{"formula": "fluorite-type GeO2", "xc": "r²SCAN", "calculated band gap [eV]": 0.00, "lab value": "GeO2 (rutile, P42/mnm): band gap 4.6 eV (single crystal, spectroscopic ellipsometry)"}
{"formula": "W5Nb3", "sg": "R32, rhombohedral", "xc": "GGA-PBEsol", "calculated band gap [eV]": 0.00}
{"formula": "Rb2AgBiCl6", "sg": "Fm-3m, cubic", "xc": "r²SCAN", "calculated band gap [eV]": 2.14}
{"formula": "NbW", "sg": "Cmme, orthorhombic", "xc": "optB88-vdW", "calculated band gap [eV]": 0.00}
{"formula": "ScGaN2", "sg": "P3m1", "case": "on the lattice of ScInN2", "xc": "HSE", "calculated band gap [eV]": 2.50}
{"formula": "TaNi3", "sg": "I4/mmm, tetragonal", "case": "fixed TaGa3 cell", "xc": "vdW-DF2", "calculated band gap [eV]": 0.00}
{"formula": "Rb2NaInF6", "sg": "Fm-3m, cubic", "case": "fixed Cs2NaInF6 cell", "xc": "HSE06@PBE", "calculated band gap [eV]": 7.50}
{"formula": "Ru3Al", "sg": "Pm-3n, cubic", "xc": "r²SCAN", "calculated band gap [eV]": 0.00}
{"formula": "CaMg2As2", "sg": "P-3m1, trigonal", "case": "fixed CaMg2Sb2 cell", "xc": "HSE06@PBE", "calculated band gap [eV]": 1.41}
{"formula": "Rb2PtC2", "sg": "P-3m1, trigonal", "case": "fixed Cs2PtC2 cell", "xc": "HSE", "calculated band gap [eV]": 1.57}
{"formula": "NiAl", "sg": "P-6m2", "xc": "r²SCAN", "calculated band gap [eV]": 0.00, "lab value": "NiAl (CsCl structure, Pm-3m): band gap 0 eV (metallic, no gap)"}
{"formula": "diamond (C)", "case": "external pressure of 3 GPa", "xc": "HSE06@PBE", "calculated band gap [eV]": 5.29, "lab value": "C (diamond, Fd-3m): band gap 5.47 eV (undoped)"}
{"formula": "TiSi2C3", "sg": "P3m1, trigonal", "case": "ε_biax = +1.5% in the (0001) plane", "xc": "WC", "calculated band gap [eV]": 1.27}
{"formula": "Al3N2Sb", "sg": "P3m1, trigonal", "xc": "WC", "calculated band gap [eV]": 0.00}
{"formula": "cubic BaCl2", "xc": "GGA-PBEsol", "calculated band gap [eV]": 5.55}
{"formula": "tetragonal PbWO4", "xc": "LDA", "calculated band gap [eV]": 2.99, "lab value": "optical gap 3.8 eV (Urbach fit of room-temperature absorption edge)"}